Computed values

r2SCAN gives Li5Mn4Sb4 in #99 a density of 4.57 g/cm³, a cohesive energy of 2.84 eV/atom and a states at Fermi level of 0.34 per eV per atom.
r²SCAN+U gives BaVCl3 in #11 an energy of formation of -1.92 eV/atom.
r²SCAN+D4 gives ZnWTe2Cl2 in #156 a density of 6.62 g/cm³ and an energy above competing phases of 37 meV/atom.
PBE gives CsBaNbO4 in #63 a net moment of 0.00 μB/atom.
r2SCAN gives CsAgCoF6 in #76 an energy of formation of -2.14 eV/atom.
HSE06 predicts that Lu10O11(SeO3)4 in #15 has a net moment of 0.00 μB/atom.
r2SCAN gives NiF3 (nickel trifluoride) in #148 a theoretical band gap of 0.80 eV.
r2SCAN predicts that FeTiTe2 in #164 has a volume of 22.4 Å³/atom.
r2SCAN gives Cr2VS4 in #12 an energy of formation of -1.14 eV/atom.
r2SCAN gives AgYTe2 in #166 an energy of formation of -1.03 eV/atom.
r²SCAN+rVV10 gives Rb2AgIrCl6 in #225 a density of 4.55 g/cm³, an energy above competing phases of 0 meV/atom and a cohesive energy of 3.42 eV/atom.
r2SCAN predicts that KAgF2 in #141 has an energy of formation of -2.03 eV/atom.
r2SCAN predicts that CsAu (cesium auride) in #194 has a net moment of 0.00 μB/atom.
r2SCAN predicts that Li4Au2BiSb in #38 has an energy of formation of -0.51 eV/atom.
r²SCAN+U predicts that MnFeRe2O8 in #2 has a volume of 11.1 Å³/atom.
r2SCAN gives Th4BC3 in #221 a density of 10.33 g/cm³, an energy above competing phases of 154 meV/atom, a cohesive energy of 6.89 eV/atom and a states at Fermi level of 0.62 per eV per atom.
r2SCAN predicts that NiPdH2 in #123 has a theoretical band gap of 0.00 eV.
HSE06 gives Ca2Ge3O8 in #166 a volume of 11.7 Å³/atom.
HSE06 gives NaMnBi in P4/nmm a theoretical band gap of 1.10 eV.
r2SCAN predicts that VO(AsO4) (vanadyl arsenate) in #1 has a density of 3.79 g/cm³ and a cohesive energy of 4.96 eV/atom.
r2SCAN predicts that CsSn2BS6 in P1 has a density of 3.64 g/cm³, an energy above competing phases of 16 meV/atom and a cohesive energy of 3.81 eV/atom.
r²SCAN+D4 predicts that SiOS in #36 has a density of 2.30 g/cm³ and an energy above competing phases of 39 meV/atom.
r²SCAN+rVV10 gives La2(CN2)3 in #12 a shear modulus of 29 GPa and a Young's modulus of 80 GPa.
r2SCAN predicts that TcO3 (technetium trioxide) in #191 (remark: the magnetic order is undecided) has a net moment of 0.12 μB/atom.
r²SCAN+U gives SrCr2O4 in Pmmn a volume of 12.6 Å³/atom. In experiments on it, the volume is 12.51 Å³/atom (diffraction).
r2SCAN predicts that KCr2SbO6 in #193 has a theoretical band gap of 3.03 eV.
r2SCAN gives HoPt4 in #87 a volume of 17.0 Å³/atom.
r2SCAN gives NiCr2S4 in I41/amd a largest atomic moment of 2.68 μB, a magnetisation of 0.40 T and a size of the spin polarisation at Fermi level of 96 %. As measured, NiCr2S4 (monoclinic, C2/m) has an ordered moment of 2 μB (for Cr, neutron diffraction).
r2SCAN gives Mn2FeCl6 in #58 an energy of formation of -1.43 eV/atom.
r2SCAN predicts that ThTc2Ru2B4 in P42 has a volume of 12.8 Å³/atom.
r2SCAN gives hexagonal-diamond Ge in P63/mmc a density of 5.28 g/cm³, an energy above competing phases of 16 meV/atom and a cohesive energy of 3.86 eV/atom. In the lab, Ge (Fd-3m) shows a cohesive energy of 3.85 eV per atom (experimental). In the lab, Ge (α, Fd-3m) shows a density of 5.32 g/cm³.
r2SCAN gives CaCoNi3B in #191 a net moment of 0.01 μB/atom.